1. monoclinic LaInSe2 [No. 6]: PET-OMat-S (machine-learned potential) Θ_D (elastic) 238.3 K
2. hexagonal SrSi4O9 [No. 188]: r²SCAN Θ_D (elastic) 695.9 K
3. tetragonal Mn2Ti2CSi2 [No. 139]: r²SCAN (remark: doubtful) Θ_D (elastic) 424.9 K
4. tetragonal Ta4Mo3 [No. 107]: PET-OMAD-S (machine-learned potential) Θ_D (elastic) 272.9 K
5. SrCa3Rh2Ag2N2 [Fmmm]: HSE Θ_D (elastic) 330.5 K
6. hexagonal molybdenum monophosphide [No. 194]: HSE Θ_D (elastic) 647.9 K [measured: MoP (hexagonal WC-type, P-6m2): Debye temperature 573 K (single crystal, calorimetric, specific heat)]
7. CoRuAs [F-43m]: GGA-PBEsol Θ_D (elastic) 324.9 K
8. orthorhombic Ga5NAs4 [No. 44]: GFN1-xTB (tight binding) Θ_D (elastic) 300.6 K
9. orthorhombic Hf3NiO [No. 63], on the lattice of Hf3NiN: GGA-PBEsol Θ_D (elastic) 338.6 K
10. VS [I41md], on the lattice of NbS: GGA-PBEsol Θ_D (elastic) 509.2 K
11. Ge3Si3N8 [C2]: PET-MAD-S 1.6+D3(BJ) (machine-learned potential) Θ_D (elastic) 804.0 K
12. orthorhombic Cs4Mg2SnSi [No. 38]: GGA-PBEsol Θ_D (elastic) 118.4 K
13. tetragonal ordered Ba0.8Ca0.2O [No. 87]: GGA-PBEsol Θ_D (elastic) 322.9 K
14. tetragonal ordered Cd0.5Hg0.5Se [No. 123], on the lattice of CdHgS2: LDA Θ_D (elastic) 258.1 K
15. orthorhombic NbIr2Co [No. 40]: PET-OMat-S (machine-learned potential) Θ_D (elastic) 409.3 K
16. Y2GaAlN4 [C2/m]: GGA-PBEsol Θ_D (elastic) 526.9 K
17. hexagonal DyFe3B2 [No. 191]: GGA-PBEsol Θ_D (elastic) 429.3 K
18. monoclinic Mg4ZnSeTe4 [No. 8]: GGA-PBEsol Θ_D (elastic) 197.4 K
19. Pd2SSe [P-4m2]: GAM Θ_D (elastic) 190.7 K
20. hexagonal ZrAuSn [No. 186]: PET-OMAD-S (machine-learned potential) Θ_D (elastic) 249.5 K
21. orthorhombic TaCoPtAl5 [No. 25], on the lattice of TaCoNiAl5: GGA-PBEsol Θ_D (elastic) 461.6 K
22. orthorhombic Zr3Co4Ge2Si2 [No. 71]: GGA-PBEsol Θ_D (elastic) 514.3 K
23. orthorhombic KNaTa2O6 [No. 38]: GGA-PBEsol Θ_D (elastic) 591.1 K
24. orthorhombic HfTi2B4 [No. 71]: r²SCAN Θ_D (elastic) 828.1 K